PBEsol gives Mo3Si4Ge2 [C2] a computed band gap Eg of 0.00 eV. HSE06 predicts that Al2BiSbTe4 [P2/m] has a computed band gap Eg of 0.00 eV. HSE06 gives SrCa2Au [P4mm] a computed band gap Eg of 0.00 eV. HSE06 gives ScRhPtZn [F-43m] a computed band gap Eg of 0.00 eV. DD-r²SCANH predicts that BeZn4Se2Te3 [Cm] has a computed band gap Eg of 2.47 eV. DD-RSH-CAM predicts that LaCdAsO [P4/nmm] (on the lattice of LaZnAsO) has a computed band gap Eg of 2.03 eV. vdW-DF2 predicts that PbBrI [P2_1/m] (under biaxial strain of +2% in the (100) plane, other dimensions fixed) has a computed band gap Eg of 2.38 eV. vdW-DF3-opt1 predicts that CaNi2P4 [I4/mmm] has a computed band gap Eg of 0.00 eV. Measurements on AgAlO2 (R-3m) find a band gap of 3.2 eV (3-layer polytype, powder, diffuse reflectance). DD-RSH-CAM gives delafossite silver aluminium oxide [R-3m] a computed band gap Eg of 3.36 eV. TPSSh predicts that Cu3VSe3Te [R3m] has a computed band gap Eg of 1.37 eV. HISS predicts that Pt3Cu2 [R-3m] (at 8 GPa) has a computed band gap Eg of 0.00 eV. HSE06 predicts that fluorite-type strontium difluoride (Pnma starting geometry) (remark: doubtful: a label or description may not fit the structure that was computed) has a computed band gap Eg of 8.95 eV. PBEsol gives HfZrSe3Te [P3m1] (-2.25% uniaxial strain along [1-100], other dimensions held) a computed band gap Eg of 0.00 eV. optB86b-vdW predicts that AcAlF6 [R-3m] (P = 8 GPa) has a computed band gap Eg of 8.00 eV. r2SCAN predicts that Zr2WMo3 [R-3m] has a computed band gap Eg of 0.00 eV. HSE06 gives HfV3P2 [I4mm] (biaxially strained by +1.5% in the (110) plane) a computed band gap Eg of 0.00 eV. HSE06 predicts that ZrRu4Al3 [P4/mmm] has a computed band gap Eg of 0.00 eV. DD-RSH-CAM predicts that Cs2SrCaI6 [Fm-3m] has a computed band gap Eg of 5.87 eV. HSE06 predicts that LiAgRuH6 [P-6m2] has a computed band gap Eg of 0.00 eV. PBEsol gives Ga3BN2P2 [P-4m2] (in the Al3BN2P2 lattice) a computed band gap Eg of 0.35 eV. PBEsol predicts that AgBi3S6 [P-1] (uniaxial strain ε = +0.8% along [010]) has a computed band gap Eg of 0.00 eV. HSE06 predicts that Be2PN3 [Cmc2_1] (uniaxial strain ε = +0.75% along [001]) has a computed band gap Eg of 6.30 eV. HSE06 gives LuAgZn2 [R-3m] (in the LaAgZn2 lattice) a computed band gap Eg of 0.00 eV. HISS gives brownmillerite-type Sr2In2O5 (uniaxial strain ε = -1% along [001]) a computed band gap Eg of 3.00 eV.